Computed values

In2MgTe4 [I-4, tetragonal] (elements: metals) was studied in r²SCAN+rVV10, where its formation energy E_f of the most favorable swap defect between two different elements equals 0.19 eV.
Al6ZnPt4Ca3 [Immm, orthorhombic] was studied in r²SCAN, where its total magnetic moment per atom equals 0.00 μ_B/atom.
Within r²SCAN+rVV10, Cd4Te3Se (103) [I-42m, tetragonal] is found to have a surface energy of 0.52 J/m2.
In3Nd5Ca [P-62m, hexagonal] was studied in r²SCAN, where its enthalpy of formation equals -0.51 eV atom⁻¹.
Within r²SCAN, CrAgS2 [R3m, rhombohedral] is found to have a mean atomic volume of 18.3 Å³ per atom. As measured, it has a volume of 17.93 Å³/atom (4 K, diffraction).
Within r²SCAN+rVV10, SrZrP2O8 [P-1, triclinic] is found to have a mean atomic volume of 12.8 Å³ per atom.
Within r²SCAN, Ga7InN8 [Cm, monoclinic] is found to have a total magnetic moment per atom of 0.00 μ_B/atom.
Within the study of a defect (r²SCAN+rVV10, against HSE06's band edges), Cu_{i} in SbAs3Te6 [P2_1/m, monoclinic] is found to have a formation energy of the defect with the Fermi level at mid-gap, under growth conditions that favour it of 0.23 eV and an interstitial formation energy at mid-gap (elemental reference) of 0.10 eV.
The (101) surface of Pt5Be4Cd [P4/mmm] was studied in LDA, where its electron work function equals 4.85 eV.
SnHfO4 (010) [P2/c, monoclinic] (on: cation) was studied in r²SCAN, where its NH3 adsorption energy (ΔE_ads) at a cationic metal or metalloid center equals -1.33 eV.
Within the study of a defect (r²SCAN, against HSE06's band edges, with one trapped carrier's self-interaction removed), Sb_{Te} in α-TeO2 [P4_12_12, tetragonal] is found to have a formation energy of the defect with the Fermi level at mid-gap, under growth conditions that favour it of 0.54 eV.
NbTa6 (14-50) [R-3, rhombohedral] was studied in r²SCAN+rVV10, where its electron work function equals 4.91 eV.